Computed values

Formula & Symmetry & System & Method & V/N [A^3/atom] & experimental value \\
\hline
tetragonal CuAg$_2$GeSe$_4$ & I$\bar{4}$ & - & r²SCAN & 24.0 & - \\
monoclinic Pt$_2$HfS$_2$Se$_4$ & Cm & - & HSE06+D3 & 22.0 & - \\
orthorhombic titanium triselenide & Cmcm & - & LDA & 20.4 & - \\
rhombohedral MoRaF$_6$ & R$\bar{3}$m & - & GGA-PBEsol & 15.5 & - \\
CsLiO2 & C2/c & - & r²SCAN & 19.9 & - \\
C18H8N4O2 & C2/m & -1% uniaxial strain along [100] & rVV10 & 9.6 & unstrained C18H8N4O2 (C2/m): volume 10.04 Å³/atom (296 K, diffraction) \\
rhombohedral Co$_3$Mo & R$\bar{3}$m & - & EAM (force field) & 12.2 & Co3Mo (P63/mmc): volume 11.69 Å³/atom (diffraction) \\
monoclinic In$_3$Pt$_7$ & C2/m & -0.8% uniaxial strain parallel to [010] & GGA-PBEsol & 16.2 & - \\